GdPd3 (Pm-3m) by r2SCAN -> formation energy -0.9 eV atom⁻¹ [measured: formation enthalpy = -319 kJ/mol, or -0.826 eV/atom (powder, direct synthesis calorimetry)]
Nd7O5(SeO3)4Cl3 (P-1) by r2SCAN -> formation energy -2.6 eV atom⁻¹
monoclinic Re<sub>2</sub>OCl<sub>8</sub> (C2/m) by r2SCAN+rVV10 -> formation energy -1.0 eV atom⁻¹
tetragonal intermetallic Eu<sub>3</sub>Co<sub>2</sub>In<sub>15</sub> (P4/mbm) by r2SCAN -> formation energy -0.3 eV atom⁻¹
monoclinic intermetallic Ba<sub>8</sub>NiCu<sub>2</sub> (C2/m) by r2SCAN+rVV10 -> formation energy 0.1 eV atom⁻¹
C8H7BrO3 (C2/c) by r2SCAN+rVV10 -> formation energy -0.3 eV atom⁻¹
HfTi2Al5 (I4/mmm) by r2SCAN -> formation energy -0.5 eV atom⁻¹
monoclinic ordered Y<sub>3</sub>Mg<sub>1.5</sub>Zn<sub>0.5</sub> (P2<sub>1</sub>/m) by r2SCAN -> formation energy -0.1 eV atom⁻¹